DFT results

Within LAK, Sn2GeC (P-4m2, tetragonal) is found to have a density of states within about 0.4 eV of the Fermi level of 0.116 states/eV per atom and an energy of mixing from SnC and SnGe in the F-43m structure of 286.6 meV/atom.
Ni substituting for In in thortveitite-type In2Ge2O7 (C2/m) (1 in 6) was studied in DFT (r2SCAN), where its substitution energy equals 3.51 eV.
Within hybrid DFT (HSE06), ZrSrPI (R3m, rhombohedral) (remark: doubtful: it includes the strain energy of another functional's geometry) is found to have an energy of formation of -1.14 eV per atom.
Within DFT (r2SCAN), zirconium at the titanium position (Zr(Ti)) in TiRh7 intermetallic (Fm-3m, cubic) (1-in-4 replacement) is found to have a substitution energy of -0.14 eV.
Neutral carbon in an interstitial position (C(i)) in GdPd2O4 (gadolinium palladium oxide) (I41/a, tetragonal) (28 atoms per supercell, pure elements as reference) was studied in SevenNet-l3i5 (machine-learned potential), where its defect formation energy equals 1.19 eV.
A (110) film of TiV2Mo (about 9 Å thick) was studied in hybrid DFT (HSE06), where its density of states within about 0.2 eV of the Fermi level equals 1.133 states/eV per atom.
A (11-20)-oriented surface of VTlF2 (vanadium thallium fluoride) (R-3m, rhombohedral) (9.8 Å thick film) was studied in DFT-PBEsol, where its work function equals 3.22 eV.
A neutral sulfur vacancy defect (v(S)) (site 1 of 2) in Cd2OS (Cm, monoclinic) (32 atoms per supercell, pure elements as reference) was studied in DFT-PBEsol, where its defect formation energy equals 2.11 eV.
Co2Cu4SiGeO10 (Cm, monoclinic) was studied in DFT (r2SCAN), where its energy of formation equals -1.36 eV per atom.
When CoBr2 (P-3m1) is measured, the band gap is 3.0 eV (film, 1 layer, scanning tunnelling spectroscopy). CoBr2 (P-3m1) was studied in DFT (LDA), where its calculated band gap equals 0.00 eV.
Within hybrid DFT (HSE06), aluminum at the zinc position (Al(Zn)) (4-fold site) in LaZn3N3 (lanthanum zinc nitride) (P63/mmc, hexagonal) (1-in-18 replacement) (remark: doubtful: the moment doesn't fit the electron count, so bands are partly filled on this k-mesh) is found to have a calculated widest gap near the Fermi level of 1.300 eV, a calculated gap between filled and empty levels of 0.000 eV, a net spin moment of the cell of 0.500 μB and a largest spin moment on one atom of 0.064 μB.
Within DFT (r2SCAN), a (010)-oriented surface of TiMnSb (titanium manganese antimonide) (Pnma, orthorhombic) (5.7 Å thick film) (remark: doubtful) is found to have a calculated band gap of 0.00 eV.